DFT results

NbTi3ZrN5 (space group No. 107) (biaxial ε_∥ = -3%, (001) plane) was studied in r2SCAN, where its volume equals 9.9 Å³ per atom.

Sr2N (space group No. 166) (uniaxial strain ε = +2.4% along [0001]) was studied in PBEsol (remark: without LO-TO splitting), where its highest zone-center phonon equals 357 cm⁻¹.

Within PBEsol, ordered ZnS0.75Te0.25 (space group No. 8) (biaxial ε_∥ = -3%, (001) plane) (remark: doubtful) is found to have a hole mass (harmonic mean over directions) of 0.320 m_e.

Within rVV10, TaReMoP3 (space group Amm2) is found to have a formation energy of -0.46 eV per atom.

Within r2SCANh, alpha-Mg3Sb2 (using the Mg3Bi2 cell parameters) is found to have a calculated smallest direct gap of 1.854 eV.

Within LDA, AlAgK2Cl6 (space group No. 225) is found to have a bulk modulus of 43 GPa.

H3TeCCl3 (space group No. 14) (uniaxial strain ε = -2% along [010]) was studied in r2SCAN+D3(BJ), where its energy relative to the unstrained cell equals 0.324 meV/atom and its uniaxial stress, positive in tension equals -0.171 GPa.

tetragonal rutile SnO2 (at 4 GPa) was studied in PET-OMAD-S (machine-learned potential), where its volume equals 11.9 Å³ per atom. Experimentally, SnO2 (P42/mnm) at ambient pressure has a volume of 11.91 Å³/atom (diffraction).

Within PBEsol, rock-salt NaBr is found to have a density of 3.281 g/cm³, a mean distance to the nearest neighbour of 2.964 Å, a lattice constant a of 5.928 Å and a mean distance from the Br site to its 6 nearest neighbours of 2.964 Å. In the lab, NaBr (Fm-3m) shows a density of 3.203 g/cm³ (rock salt, 298 K, X-ray density) and a = 5.96 Å (rock-salt (B1), 298 K).

Within AM05, Rb2GeS3 (space group No. 12) (biaxially strained by +4.5% in the (001) plane, cell otherwise fixed) is found to have an energy relative to the unstrained cell of 12.16 meV/atom and a mean in-plane stress, positive in tension of 1.152 GPa.

Cu6InSn (space group P4/mmm) (+1% biaxial strain in the (001) plane, other dimensions held) was studied in PBE+D3(BJ) (remark: doubtful), where its energy relative to the unstrained cell equals 2.359 meV/atom.

antiperovskite SnCa3O (+1.2% shear deformation between [001] and [110]) was studied in HSEsol, where its calculated smallest direct gap equals 0.344 eV.

Within PBE, NbBiBa2O6 (space group No. 87) (remark: doubtful: it includes the strain energy of another functional's geometry) is found to have a formation energy of -2.44 eV per atom.

Ni8Ge3Si (space group Imm2) (at 12 GPa) was studied in MACE-MPA-0 (machine-learned potential), where its volume equals 11.0 Å³ per atom.

Within r2SCAN, alpha-TeO2 (space group P41212) is found to have a calculated band gap of 3.42 eV. Experiment gives TeO2 (P41212) an optical gap of 3.5 eV.

ordered W0.875Mo0.125 (space group No. 115) was studied in r2SCAN, where its volume equals 16.2 Å³ per atom.

ilmenite TiMgO3 was studied in revPBE (remark: doubtful), where its hole mass (harmonic mean over directions) equals 2.586 m_e.

Within MACE-MPA-0 (machine-learned potential), Sn3HgSe4 (space group R-3m) is found to have an elastic constant C11 of 60.06 GPa, an elastic constant C12 of 45.14 GPa, an elastic constant C13 of 41.17 GPa, an elastic constant C33 of 62.07 GPa and an elastic constant C44 of -12.65 GPa.

AlMgSe2I (space group No. 10) was studied in PBEsol, where its formation energy equals -0.74 eV per atom.

A 2D sheet of ordered AlSe0.5S0.5 (in-plane strain: +2%, biaxial) was studied in HSE06@PBE, where its calculated band gap equals 2.74 eV.

Within PET-OMat-S (machine-learned potential), Ni2PrSi2 (space group No. 139) (remark: without LO-TO splitting) is found to have a highest zone-center phonon of 337 cm⁻¹.

ordered Cd0.5Zn0.5Ge2O5 (space group No. 38) was studied in r2SCAN, where its calculated smallest direct gap equals 1.823 eV.

A 2D sheet of MoO3 (in-plane strain: +1.5%, biaxial) was studied in PBEsol, where its mean distance to the nearest neighbour equals 1.763 Å, its height between the outermost atoms equals 6.176 Å, its shortest distance from O to its first shell of neighbours equals 1.673 Å and its longest distance from O to its first shell of neighbours equals 1.950 Å.

SiGeP2O (space group No. 4) (biaxial ε_∥ = +0.5%, (010) plane) was studied in r2SCAN, where its hole mass (harmonic mean over directions) equals 0.793 m_e, its energy relative to the unstrained cell equals 0.263 meV/atom and its mean in-plane stress, positive in tension equals 0.598 GPa.

Within PBE, a sheet of TaS2 (+0.8% biaxial strain in its plane) is found to have a lowest optical phonon at the zone centre (negative if imaginary) of 214.9 cm⁻¹.

MnCoFe6 (space group R-3m) was studied in MEAM (force field), where its lowest optical phonon at the zone centre (negative if imaginary) equals 128.2 cm⁻¹.

Within PBEsol, Ru2NbTi (space group No. 123) (biaxial ε_∥ = +2%, (001) plane) is found to have a volume of 15.1 Å³ per atom.

MgNiFe4O8 (space group F-43m) was studied in rigid-ion Morse (force field), where its longitudinal speed of sound in a polycrystal equals 7.484 km/s, its transverse speed of sound in a polycrystal equals 3.746 km/s and its elastic Debye temperature equals 574.7 K.

Within PBE, PtNiAl2 (space group Pmn21) (-3% biaxial strain in the (100) plane) is found to have a calculated band gap of 0.00 eV.

Within HSE06@PBE, AsI3 (space group R-3) is found to have a calculated band gap of 2.70 eV. Measurements on it find a band gap of 2.31 eV (90 K, indirect, optical absorption).

Within GFN1-xTB (tight binding), ordered Ga0.8Al0.2As0.8Sb0.2 (space group No. 44) (under uniaxial strain of -3.6% in the [001] direction, other dimensions fixed) is found to have an energy relative to the unstrained cell of 8.159 meV/atom and a uniaxial stress, positive in tension of -3.015 GPa.

YGaAs2 (space group No. 156) was studied in PBE, where its formation energy equals -0.55 eV per atom.